Calculations on Ba2Mn2O5 [Pbam] with r²SCAN+U+rVV10 yield a maximum magnetic moment on an individual atom of 3.22 μ_B, a μ_0M_s of 0.00 T and a min(E_non-FM) − E_FM of -23.8 meV per magnetic atom.

With r²SCAN+U, we obtain for SrMn(PO4)2 [P-3] (remark: the magnetic order is undecided) a maximum magnetic moment on an individual atom of 2.60 μ_B, a μ_0M_s of 0.25 T and a min(E_non-FM) − E_FM of 0.0 meV per magnetic atom.

Measurements on KCo2Se2 (I4/mmm) find an ordered moment of 0.72 μB (single crystal, for Co, SQUID-VSM magnetisation). Calculations on KCo2Se2 [Pnma] with r²SCAN+rVV10 yield a maximum magnetic moment on an individual atom of 2.12 μ_B, a μ_0M_s of 0.03 T, a Fermi-level spin polarization magnitude of 2 % and a min(E_non-FM) − E_FM of -37 meV per magnetic atom.

With HSE, we obtain for Ra2MnO4 [Fmm2] a maximum magnetic moment on an individual atom of 2.54 μ_B, a μ_0M_s of 0.31 T and a min(E_non-FM) − E_FM of 3 meV per magnetic atom.

With r²SCAN, we obtain for MnNb2O7 [C2/c] a maximum magnetic moment on an individual atom of 2.46 μ_B, a μ_0M_s of 0.00 T and a min(E_non-FM) − E_FM of -6 meV per magnetic atom.

With r²SCAN+U, we obtain for TlNiCl3 [Pm-3m] a maximum magnetic moment on an individual atom of 1.65 μ_B, a μ_0M_s of 0.00 T and a min(E_non-FM) − E_FM of -134 meV per magnetic atom.

With r²SCAN, we obtain for NpCoB4 [P6/mmm] a maximum magnetic moment on an individual atom of 2.61 μ_B, a μ_0M_s of 0.00 T, a Fermi-level spin polarization magnitude of 0.0 % and a min(E_non-FM) − E_FM of -9 meV per magnetic atom.

With r²SCAN, we obtain for LiMnS2 [I41/amd] a maximum magnetic moment on an individual atom of 3.63 μ_B, a μ_0M_s of 0.00 T and a min(E_non-FM) − E_FM of -58.5 meV per magnetic atom.

Calculations on LiFe3C [Pm-3m] with GGA-PBE yield a maximum magnetic moment on an individual atom of 1.64 μ_B, a μ_0M_s of 1.09 T, a Fermi-level spin polarization magnitude of 82 % and a min(E_non-FM) − E_FM of 68 meV per magnetic atom.

With r²SCAN+rVV10, we obtain for K2CoO3 [Cmcm] a maximum magnetic moment on an individual atom of 2.75 μ_B, a μ_0M_s of 0.00 T and a min(E_non-FM) − E_FM of -390.2 meV per magnetic atom.

Calculations on NiOsO4 [I41md] with r²SCAN+U yield a maximum magnetic moment on an individual atom of 1.57 μ_B, a μ_0M_s of 0.01 T and a Fermi-level spin polarization magnitude of 22 %.

As measured, MnTe (NiAs type, P63/mmc) has an ordered moment of 5 μB (for Mn). Calculations on manganese telluride (MnTe) [P63/m] with GGA-PBEsol (remark: the magnetic order is undecided) yield a maximum magnetic moment on an individual atom of 1.18 μ_B, a μ_0M_s of 0.00 T, a Fermi-level spin polarization magnitude of 0.0 % and a min(E_non-FM) − E_FM of -1 meV per magnetic atom.